Mg2Sn2Se3Te [Cm], -2% biaxial strain in the (100) plane; HSE06 hybrid DFT; calculated direct band gap 1.071 eV
CaF2 [Fm-3m], +2.25% shear strain between [001] and [110]; HSE06 hybrid DFT; calculated direct band gap 9.703 eV [lab value: unstrained CaF2 (Fm-3m): smallest direct gap 12.1 eV (far-UV reflectance)]